Computed values

Compound	Space group	System	Theory	Magnetic moment [μB/atom]	experiment
Cu3Ru5	Im-3m, #229	at 8 gigapascals	GGA-PBEsol	0.37	-
ClOV	-	nanosheet, biaxial in-plane strain ε = -1.2%	DFT-LDA	0.67	-
F4FeKNa	Amm2, #38	-	PBE0	0.00	-
Ba3O15Ti4V2	C2, #5	-	r²SCAN	0.08	-
CoPd3	P4/mmm, #123	at 4 gigapascals	WC	0.70	CoPd3 (phase not stated) at ambient pressure: saturation moment per atom = 0.85 μB (extrapolated to 0 K and infinite field, magnetic induction)
FeCu3	P4/mmm	+2.4% biaxial strain in the (001) plane	GGA-PBEsol	0.00	-
Rb4S4V	P-43m, #215	-	revPBE	0.11	-
CrGe3La	P63/mmc, #194	-1.5% axial strain in the [11-20] direction	GGA-PBEsol	0.27	unstrained CrGe3La (hexagonal, P63/mmc): saturation moment per atom = 0.25 μB